{"compound": "Lu2IrGe2", "space_group": "#12", "method": "r2SCAN, at 300 K with vibrations", "volume at 300 K with vibrations by r2SCAN [Å³ per atom]": 19.71}
{"compound": "thortveitite (Sc2Si2O7)", "space_group": "#12", "method": "the Bethe-Salpeter equation for an X-ray absorption spectrum (on r2SCAN's bands)", "remark": "at one of O's 3 sites", "cross-section at the first peak of the O K edge by the Bethe-Salpeter equation [Mb]": 1.10}
{"compound": "YAlC", "space_group": "#63", "method": "DFT (r2SCAN)", "ratio of the second-greatest to the greatest of the three principal plasma energies": 0.74, "share of sunlight that a flat surface absorbs [%]": 57, "transmittance of daylight through a film 10 nm thick [%]": 33, "plasmonic quality −ε1/ε2 at 633 nm": 0.00, "reflectance at 633 nm [%]": 40, "contrast of the reflectance between polarisations at 633 nm [points]": 4}
{"compound": "RbErZnSe3", "space_group": "Cmcm", "method": "DFT (r2SCAN)", "energy of formation [eV per atom]": -1.64}
{"compound": "antiperovskite Sc3InN", "method": "DFT (r2SCAN)", "root-mean-square Fermi velocity [10⁵ m/s]": 3.54, "plasma frequency along a [eV]": 2.96, "plasma frequency along b [eV]": 2.96, "plasma frequency along c [eV]": 2.96}
{"compound": "TlGdSe2", "space_group": "#166", "method": "DFT (r2SCAN)", "net moment [μB per atom]": 0.00}
{"compound": "TaMoN", "space_group": "#129", "method": "Ziman's formula (on r2SCAN's electron-phonon coupling, with PBEsol's spin-orbit correction)", "rise of the phonon-limited resistivity with temperature at 300 K [% per K]": 0.387}
{"compound": "LiAgGa", "space_group": "#187", "method": "DFT (r2SCAN)", "net moment [μB per atom]": 0.00}
{"compound": "SrAsBr", "space_group": "P4/nmm", "method": "r2SCAN+rVV10", "theoretical band gap [eV]": 0.00}
{"compound": "ordered Cd0.25Zn0.75Se(2 1 0) surface", "space_group": "#215", "method": "DFT (r2SCAN)", "surface energy [J/m²]": 0.51}
{"compound": "L12 Ni3Ge(2 1 1) surface", "method": "DFT (r2SCAN)", "surface energy [J/m²]": 2.12}
{"compound": "sphalerite ZnTe(1 1 0) surface", "method": "r2SCAN+rVV10", "surface energy [J/m²]": 0.44, "measured": "surface energy = 0.56 J/m² ((110) face, fracture energy, fracture experiments)"}
{"compound": "Tl2PdSe2", "space_group": "Pbam", "method": "r2SCAN+rVV10", "theoretical band gap [eV]": 0.00}
{"compound": "B19 Mg0.5Cd0.5", "method": "DFT (r2SCAN)", "density [g/cm³]": 5.47, "energy above competing phases [meV/atom]": -20, "cohesive energy [eV/atom]": 1.50, "states at Fermi level [per eV per atom]": 0.27}
{"compound": "BaDy2PdO5", "space_group": "#127", "method": "hybrid DFT (HSE06)", "remark": "4f levels left out", "theoretical least direct gap [eV]": 4.15, "theoretical band gap with spin-orbit coupling [eV]": 3.99}
{"compound": "Zr2NiGa3", "space_group": "#8", "method": "DFT (r2SCAN)", "energy of formation [eV per atom]": -0.65}
{"compound": "Ba3As2P", "space_group": "#189", "method": "r2SCAN+rVV10", "density [g/cm³]": 4.72, "energy above competing phases [meV/atom]": 9, "cohesive energy [eV/atom]": 4.01}
{"compound": "Ho2HgPb3(1 3 1) surface", "space_group": "#65", "method": "DFT (r2SCAN)", "work function [eV]": 3.80}
{"compound": "MgScAlO4", "space_group": "#160", "method": "r2SCAN+rVV10", "density [g/cm³]": 3.56, "energy above competing phases [meV/atom]": 58, "cohesive energy [eV/atom]": 6.45}
{"compound": "AgAlSeS", "space_group": "I212121", "method": "hybrid DFT (HSE06)", "theoretical band gap [eV]": 2.66}
{"compound": "LuInO3", "space_group": "P63cm", "method": "hybrid DFT (HSE06)", "energy of formation [eV per atom]": -2.63}
{"compound": "Si2Te", "space_group": "Cmcm", "method": "Boltzmann equation in r2SCAN+rVV10", "mean width of the phonons, as a share of their frequency, in r2SCAN with dispersion forces at 300 K [%]": 0.8}
{"compound": "NbVO4", "space_group": "#14", "method": "r2SCAN+U", "net moment [μB per atom]": 0.00}
{"compound": "BeCdSi2As4", "space_group": "#82", "system": "temperature: 300, mass of: Cd, mass: 65.4", "method": "Boltzmann equation in r2SCAN, with Cd's mass set to 65.4", "mean lattice thermal conductivity at 300 K by the Boltzmann equation in r2SCAN, with one element's mass changed [W/(m K)]": 21.79, "lattice thermal conductivity in its best direction at 300 K by the Boltzmann equation in r2SCAN, with one element's mass changed [W/(m K)]": 23.03, "lattice thermal conductivity in its worst direction at 300 K by the Boltzmann equation in r2SCAN, with one element's mass changed [W/(m K)]": 19.31, "ratio of the best direction's lattice thermal conductivity to the worst's at 300 K by the Boltzmann equation in r2SCAN, with one element's mass changed": 1.19, "mean lattice thermal conductivity with one isotope of each element at 300 K by the Boltzmann equation in r2SCAN, with one element's mass changed [W/(m K)]": 22.24, "mean width of the phonons, as a share of their frequency, at 300 K by the Boltzmann equation in r2SCAN, with one element's mass changed [%]": 0.50}
{"compound": "CuCdAlTe3(0 0 1) surface", "space_group": "#21", "method": "DFT (r2SCAN)", "remark": "may be polar", "surface energy [J/m²]": 0.74}
{"compound": "La4GeSbTe2", "space_group": "P2/m", "method": "r2SCAN+rVV10", "density [g/cm³]": 6.24, "energy above competing phases [meV/atom]": 5, "cohesive energy [eV/atom]": 5.22, "states at Fermi level [per eV per atom]": 0.29}
{"compound": "ordered In0.5Ga0.5O", "space_group": "#46", "system": "temperature: 300, grain: 20", "method": "hybrid DFT (HSE06)", "lattice thermal conductivity in its best direction at 300 K by the Boltzmann equation in HSE06 [W/(m K)]": 1.66, "mean lattice thermal conductivity with one isotope of each element at 300 K by the Boltzmann equation in HSE06 [W/(m K)]": 1.43, "share of the heat-carrying phonons' scattering that is by four-phonon collisions at 300 K by the Boltzmann equation in HSE06 [%]": 20.8, "free path beyond which half of the heat is carried at 300 K by the Boltzmann equation in HSE06 [nm]": 3.5, "lattice thermal conductivity along a at 300 K by the Boltzmann equation in HSE06 [W/(m K)]": 1.66, "lattice thermal conductivity along b at 300 K by the Boltzmann equation in HSE06 [W/(m K)]": 1.26}
{"compound": "MgZr8(0 0 1) surface", "space_group": "#139", "method": "DFT (r2SCAN)", "surface energy [J/m²]": 1.50}
{"compound": "Li2Ni12Si7", "space_group": "P-6", "system": "(10-10) surface, no spin", "method": "DFT (r2SCAN)", "surface energy [J/m²]": 1.79}
{"compound": "ZnAlSbTe", "space_group": "Pmm2", "method": "hybrid DFT (HSE06)", "energy of formation [eV per atom]": -0.40}
{"compound": "GaAl2N3", "space_group": "#36", "method": "DFT (r2SCAN)", "theoretical least direct gap [eV]": 4.00, "measured": "GaAl2N3 (alloy, P63mc): band gap = 4.87 eV (film, optical transmittance and reflectance)"}
{"compound": "BaLu2O4", "space_group": "#62", "method": "DFT (r2SCAN)", "electronic permittivity": 4.09, "lowest optical vibration at Γ [cm⁻¹]": 50, "highest vibration at Γ, with the longitudinal shift [cm⁻¹]": 576}